Calculated properties

At the rSCAN level, a neutral Al-on-Zr antisite (8-fold site) in Al<sub>3</sub>Zr<sub>4</sub> (#65) (28 atoms per supercell) shows a density of states within about 0.4 eV of the Fermi level of 0.549 states/eV per atom.
At the AM05 level, CuRh<sub>2</sub>Se<sub>4</sub> (#141) shows a density of states within about 0.4 eV of the Fermi level of 0.457 states/eV per atom.
According to DFT (PBE), Al incorporated on the Ni sublattice in As<sub>2</sub>IrLaNi (#67) (1 out of 6) has a density of states within about 0.4 eV of the Fermi level of 0.453 states/eV per atom.
According to DFT (PBEsol), P incorporated on the S sublattice (next to 3 Cr and 1 Cu) in spinel Cr<sub>4</sub>CuFeS<sub>8</sub> (with 12.5% phosphorus) (remark: not the ground state) has a density of states within about 0.4 eV of the Fermi level of 0.542 states/eV per atom, a spin polarisation near the Fermi level of -6.75 %, a net spin moment of the cell of 13.46 μB and a largest spin moment on one atom of 2.821 μB.
According to rev-vdW-DF2, Bi substituting for Sn in TaSnSe4 (P2/m) (1 in 4) has a density of states within about 0.4 eV of the Fermi level of 0.344 states/eV per atom.
At the DFT (PBEsol) level, Pb incorporated on the Pt sublattice in Al<sub>4</sub>Ni<sub>3</sub>Pt (#12) (1 out of 4) shows a density of states within about 0.4 eV of the Fermi level of 0.351 states/eV per atom.
According to DFT (PBE), a neutral Ga vacancy (next to 1 Bi and 3 Sb) in Ga2SbBi (R3m) (28-atom cell) has a density of states within about 0.4 eV of the Fermi level of 0.316 states/eV per atom.
At the PW91 level, Fe<sub>7</sub>Ni (#65) shows a density of states within about 0.4 eV of the Fermi level of 1.103 states/eV per atom, a spin polarisation near the Fermi level of -7.83 % and a largest spin moment on one atom of 2.379 μB.
According to r2SCAN meta-GGA, Ca<sub>4</sub>Ge<sub>4</sub>Mg<sub>3</sub>Pb (#215) has a density of states within about 0.4 eV of the Fermi level of 0.268 states/eV per atom and an energy of mixing from CaMgGe and CaPbGe in the F-43m structure of 19.66 meV/atom.
At the DFT (PBE) level, cubic GaS<sub>8</sub>V<sub>4</sub> shows a density of states within about 0.4 eV of the Fermi level of 0.401 states/eV per atom, a spin polarisation near the Fermi level of -28.69 % and a largest spin moment on one atom of 1.167 μB. Experimentally, GaS8V4 (R3m) has an ordered moment of 0.3 μB (for V, the larger of two sites' moments, at 1.5 K, by neutron diffraction, on a powder).
According to SCAN, fcc Cu has a density of states within about 0.4 eV of the Fermi level of 0.274 states/eV per atom.
At the DFT (PBE) level, Ga incorporated on the Si sublattice (site 2 of 3) in ordered Ge<sub>1.5</sub>Si<sub>1.5</sub>C (#156) (1 out of 12) shows a density of states within about 0.4 eV of the Fermi level of 0.197 states/eV per atom.
According to r²SCAN+SOC, Si substituting for Sb (next to 4 Cu and 8 Ni) in Ni3Cu3Sb2 (P-4m2) (25% Si) has a density of states within about 0.4 eV of the Fermi level of 0.512 states/eV per atom.
At the r2SCAN meta-GGA level, P incorporated on the S sublattice (5-fold site) in Co<sub>9</sub>S<sub>8</sub> (#139) (1 out of 16) shows a density of states within about 0.4 eV of the Fermi level of 0.419 states/eV per atom.
According to DFT (PBEsol), Sn incorporated on the Bi sublattice in BiGaIn<sub>2</sub>P<sub>2</sub> (#156) (1 out of 4) has a density of states within about 0.4 eV of the Fermi level of 0.096 states/eV per atom.
According to optB88-vdW, a neutral O vacancy (next to 3 V) in Al3V3C4O4 (Pm) (28-atom cell) has a density of states within about 0.4 eV of the Fermi level of 0.364 states/eV per atom, a spin polarisation near the Fermi level of 52.39 %, a net spin moment of the cell of 4.674 μB and a largest spin moment on one atom of 1.383 μB.
At the PBE+D3 level, a neutral In vacancy (site 1 of 2) in GaIn<sub>2</sub>Sb<sub>3</sub> (#156) (24 atoms per supercell) shows a density of states within about 0.4 eV of the Fermi level of 0.352 states/eV per atom.
According to DFT (PBEsol), Se incorporated on the N sublattice (next to 5 Hf and 1 Zr) in Hf<sub>5</sub>N<sub>6</sub>Zr (#12) (with 16.7% selenium) has a density of states within about 0.4 eV of the Fermi level of 0.340 states/eV per atom.
At the DFT (PBEsol) level, SnSi5C4Ge2 (P3m1) shows a density of states within about 0.4 eV of the Fermi level of 0.159 states/eV per atom.
At the DFT (PBE) level, a two-dimensional crystal of ordered NbSe<sub>1.5</sub>S<sub>0.5</sub> (remark: doubtful) shows a density of states within about 0.4 eV of the Fermi level of 0.671 states/eV per atom.
According to DFT (PBEsol), a neutral Si vacancy (site 2 of 2) in Be<sub>4</sub>HfSi<sub>4</sub>Ti<sub>3</sub> (#10) (24 atoms per supercell) has a density of states within about 0.4 eV of the Fermi level of 0.438 states/eV per atom.
According to DFT (PBEsol), a neutral Hf vacancy in ordered Hf<sub>0.5</sub>Zr<sub>0.5</sub>C (#123) (32 atoms per supercell) has a density of states within about 0.4 eV of the Fermi level of 0.263 states/eV per atom.
At the DFT-LDA level, face-centered cubic Ni shows a density of states within about 0.4 eV of the Fermi level of 1.501 states/eV per atom, a spin polarisation near the Fermi level of -63.61 % and a largest spin moment on one atom of 0.639 μB. Experiment gives Ni (Fm-3m) an ordered moment of 0.6 μB (for Ni, reduced to saturation at 0 K).
At the DFT (PBEsol) level, AlCuGaO<sub>4</sub> (#8) (remark: doubtful) shows a density of states within about 0.4 eV of the Fermi level of 0.353 states/eV per atom.
According to PBE+D3(BJ), Cl substituting for Se (next to 2 Ti and 1 Zr) in ZrTiSe2Te2 (Pm) (1 in 8) has a density of states within about 0.4 eV of the Fermi level of 0.414 states/eV per atom.
At the rSCAN level, a neutral native Si interstitial in fluorite-type NiSi<sub>2</sub> (24 atoms per supercell) shows a density of states within about 0.4 eV of the Fermi level of 0.302 states/eV per atom.
According to DFT-LDA, I incorporated on the Te sublattice in PtTe<sub>2</sub> (#164) (1 out of 18) has a density of states within about 0.4 eV of the Fermi level of 0.401 states/eV per atom.
According to DFT-LDA, Zr incorporated on the Hf sublattice in CHf<sub>2</sub>N<sub>3</sub>Ta<sub>2</sub> (#187) (1 out of 8) has a density of states within about 0.4 eV of the Fermi level of 0.301 states/eV per atom.
At the DFT-LDA level, a neutral Te vacancy (site 3 of 5) in AlBiSb<sub>2</sub>Te<sub>5</sub> (#156) (36 atoms per supercell) shows a density of states within about 0.4 eV of the Fermi level of 0.416 states/eV per atom.
At the DFT (PBEsol) level, C<sub>4</sub>NbSi<sub>3</sub> (#156) shows a density of states within about 0.4 eV of the Fermi level of 0.252 states/eV per atom.
At the DFT (PBE) level, C<sub>2</sub>N<sub>4</sub>NbTa<sub>5</sub> (#44) shows a density of states within about 0.4 eV of the Fermi level of 0.236 states/eV per atom and an energy of mixing from Ta3CN2 and Nb3CN2 in the Amm2 structure of -5.131 meV/atom.
According to r²SCAN+D3(BJ)-ATM, S incorporated on the N sublattice (next to 1 Hf, 3 Ti and 2 Zr) in HfN<sub>6</sub>Ti<sub>3</sub>Zr<sub>2</sub> (#8) (with 4.17% sulfur) has a density of states within about 0.4 eV of the Fermi level of 0.381 states/eV per atom.